| Formula | Space group | Case | experiment | Functional | Result |
|---|---|---|---|---|---|
| VS2 (vanadium(IV) sulfide) | P-3m1, #164 | 2D slab, 1-layer slab | - | DFT-LDA | enthalpy of formation -1.01 eV per atom |
| HfSiO4 (hafnium(IV) silicate) | C2, #5 | - | HfSiO4 (I41/amd): volume 10.73 Å³/atom (diffraction) | GGA-PBE | V/N 20.3 Å³/atom |